Calculated properties

InSbSeTe2 (R3m), two-dimensional structure, 1 monolayer by PET-OMat-S+D3(BJ) (machine-learned potential) -> cleaving energy 0.50 J m-2
Sn4S7Se (R3m), neutral S-on-Sn antisite (next to 6 S), 24-atom cell, from the pure elements by PBE -> formation enthalpy 3.02 eV
ordered Sn0.2Ge0.8Te(010) slab (Cm), 8.4 Å thick by PBE -> ionization potential (IP) 4.50 eV
B1 AlN(001) slab, 6.1 Å thick by PBEsol -> calculated lowest direct band-gap energy E_dir 3.236 eV; vs measured: AlN (F-43m): smallest direct gap = 5.93 eV (film, spectroscopic ellipsometry)
Sn3SeTe2 (P-3m1), (10-10) surface, 15.1 Å film by LDA -> conduction band minimum below the vacuum level 4.37 eV
Pb2ZrTiO6 (P4mm), Bi substituting for Pb (site 2 of 2), 1 in 8 by PBE -> substitution energy 1.20 eV
ThCr2Si2-type ScCo2Si2 by LDA -> density of states N(E) averaged over approximately E_F ± 0.2 eV 0.528 states/eV per atom
K2PtCl4 (P4/mmm), neutral K vacancy, 28-atom cell, from the pure elements by MACE-MPA-0 (machine-learned potential) -> formation enthalpy 3.33 eV
ordered Sc0.5In0.5N (C2/m) by PBE (remark: doubtful) -> effective mass of electrons 0.64 m_e
RuP, (100) film, about 8 Å thick, with As for the outermost P by r2SCAN -> density of states N(E) averaged over approximately E_F ± 0.2 eV 0.716 states/eV per atom
FeCoPt2 (Pmmm) by PET-OMat-S (machine-learned potential) (remark: without LO-TO splitting) -> top zone-centre optical mode 250 cm-1
NiFe, slab model of the (110) surface, approximately 9 Å thick, {100} in cubic notation, with ruthenium replacing the outermost iron by PBE -> E_vac − E_F 4.80 eV